Task: estimate the hybrid DFT (HSE06) result for a Cl-for-O substitution (Cl_O) in K2Pb2O3 [No. 199] (1/12 substitution).
Answer: theoretical maximum gap around the Fermi energy 1.490 eV and theoretical HOMO-LUMO gap 0.000 eV

Q: What does hybrid DFT (HSE06) give for BaHf2O5 [No. 12]?
A: The theoretical maximum gap around the Fermi energy is 5.111 eV and the theoretical HOMO-LUMO gap is 5.111 eV.

Task: estimate the hybrid DFT (HSE06) result for K3CrH6 [No. 225].
Answer: theoretical maximum gap around the Fermi energy 4.733 eV, theoretical HOMO-LUMO gap 4.733 eV and maximum local spin moment 2.384 Bohr magnetons

Task: estimate the HSE12s result for a neutral missing Mg atom (v_Mg) (site 1 of 2) in Mg2CdZn4O7 [No. 8] (cell size N_atoms = 28) (remark: doubtful: the cell, or its vacuum, may be too small for this result).
Answer: theoretical maximum gap around the Fermi energy 0.835 eV

Q: What does hybrid DFT (HSE06) give for an As-for-Hg substitution (As_Hg) in cinnabar (mercuric sulfide) (8.33% As substitution)?
A: The theoretical maximum gap around the Fermi energy is 1.555 eV and the theoretical HOMO-LUMO gap is 0.000 eV.
In experiments on undoped HgS (cinnabar (alpha), P3121), the band gap is 2.1 eV (direct).

Task: estimate the hybrid DFT (HSE06) result for IrN2 (iridium dinitride) [No. 14].
Answer: theoretical maximum gap around the Fermi energy 1.112 eV and theoretical HOMO-LUMO gap 1.112 eV

Q: What does DFT (LDA) give for Sr3SiO5 (strontium oxyorthosilicate) [No. 130]?
A: The theoretical maximum gap around the Fermi energy is 3.835 eV and the theoretical HOMO-LUMO gap is 3.835 eV.

Q: What does hybrid DFT (HSE06) give for neutral antisite Si on the Ti sublattice (Si_Ti) in HfTiSi2O8 [No. 71] (cell size N_atoms = 48)?
A: The theoretical maximum gap around the Fermi energy is 3.119 eV and the theoretical HOMO-LUMO gap is 3.119 eV.

Q: What does hybrid DFT (HSE06) give for a Rh-for-Cu substitution (Rh_Cu) in SrCu2O2 [No. 141] (1/12 substitution) (remark: doubtful: the run may have ended in a false, metastable or unconverged electronic or spin state)?
A: The theoretical maximum gap around the Fermi energy is 0.915 eV, the theoretical HOMO-LUMO gap is 0.915 eV, the total magnetic moment per cell is 0.000 Bohr magnetons and the maximum local spin moment is 0.288 Bohr magnetons.
As measured, undoped SrCu2O2 (I41/amd) has a band gap of 3.3 eV.

Q: What does vdW-DF-C09 give for WO3 (tungstic oxide) [No. 60]?
A: The theoretical maximum gap around the Fermi energy is 1.291 eV and the theoretical HOMO-LUMO gap is 1.291 eV.
When WO3 (monoclinic, P21/c) is measured, the band gap is 2.8 eV.

Task: estimate the AM05 result for a Bi-for-Hg substitution (Bi_Hg) (site 1 of 2) in Cd3Hg2Zn2S7 [No. 8] (1/6 substitution).
Answer: theoretical maximum gap around the Fermi energy 0.668 eV and theoretical HOMO-LUMO gap 0.000 eV

Task: estimate the hybrid DFT (HSE06) result for Li3AlGa2O6 [Cm].
Answer: theoretical maximum gap around the Fermi energy 2.845 eV and theoretical HOMO-LUMO gap 2.845 eV

Q: What does DFT (LDA) give for Rb2LiAlH6 [No. 164]?
A: The theoretical maximum gap around the Fermi energy is 2.033 eV and the theoretical HOMO-LUMO gap is 2.033 eV.

Task: estimate the WC result for Cs2PdS2 [Immm].
Answer: theoretical maximum gap around the Fermi energy 0.974 eV and theoretical HOMO-LUMO gap 0.974 eV

Task: estimate the TASK result for MgCdHg2Te4 [No. 111].
Answer: theoretical maximum gap around the Fermi energy 1.163 eV and theoretical HOMO-LUMO gap 1.163 eV

Q: What does hybrid DFT (HSE06) give for neutral antisite As on the Cu sublattice (As_Cu) in CsRb3Cu2As2 [No. 6] (cell size N_atoms = 32)?
A: The theoretical maximum gap around the Fermi energy is 1.284 eV and the theoretical HOMO-LUMO gap is 1.284 eV.

Q: What does DFT-PBEsol give for BaCaCdSb2 [No. 36]?
A: The theoretical maximum gap around the Fermi energy is 0.213 eV and the theoretical HOMO-LUMO gap is 0.213 eV.

Task: estimate the SOGGA result for neutral interstitial O (O_i) in SrMg2Ti2O7 [No. 44] (cell size N_atoms = 24).
Answer: theoretical maximum gap around the Fermi energy 2.150 eV and theoretical HOMO-LUMO gap 2.150 eV

Q: What does hybrid DFT (HSE06) give for a Rh-for-Cu substitution (Rh_Cu) in 2H β-CuCNS (12.5% Rh substitution) (remark: doubtful: a missing or small moment may come from starting with too little spin, or none)?
A: The theoretical maximum gap around the Fermi energy is 2.021 eV and the theoretical HOMO-LUMO gap is 0.000 eV.
As measured, undoped CuCNS (P63mc) has a band gap of 3.6 eV.

Q: What does DD-r²SCANH give for neutral Li at an interstitial site (Li_i) in LuF3 (lutetium trifluoride) [No. 221] (cell size N_atoms = 32)?
A: The theoretical maximum gap around the Fermi energy is 9.042 eV, the theoretical HOMO-LUMO gap is 3.000 eV, the total magnetic moment per cell is 1 Bohr magnetons and the maximum local spin moment is 0.032 Bohr magnetons.

Task: estimate the HSE06@PBE result for a Pb-for-In substitution (Pb_In) in InF3 (indium(III) fluoride) [No. 167] (1-in-8 doping, with -1.5% equibiaxial strain parallel to (0001)).
Answer: theoretical maximum gap around the Fermi energy 3.191 eV, theoretical HOMO-LUMO gap 1.127 eV, total magnetic moment per cell 1 Bohr magnetons and maximum local spin moment 0.297 Bohr magnetons
Measurements on undoped InF3 (R-3c) find a band gap of 8.2 eV.

Task: estimate the DD-RSH-CAM result for MgO2 (magnesium dioxide) [No. 205].
Answer: theoretical maximum gap around the Fermi energy 9.514 eV and theoretical HOMO-LUMO gap 9.514 eV
In experiments on MgO2 (Pa-3), the optical gap is 4.41 eV (nanostructure, UV-Vis absorption).

Q: What does hybrid DFT (HSE06) give for neutral antisite Zr on the Ti sublattice (Zr_Ti) in ZrTi2O6 [No. 5] (cell size N_atoms = 36)?
A: The theoretical maximum gap around the Fermi energy is 5.582 eV and the theoretical HOMO-LUMO gap is 5.582 eV.

Q: What does hybrid DFT (HSE06) give for a Cr-for-Si substitution (Cr_Si) in Ag2ZnSiO4 [No. 7] (1/4 substitution) (remark: doubtful)?
A: The theoretical maximum gap around the Fermi energy is 1.571 eV.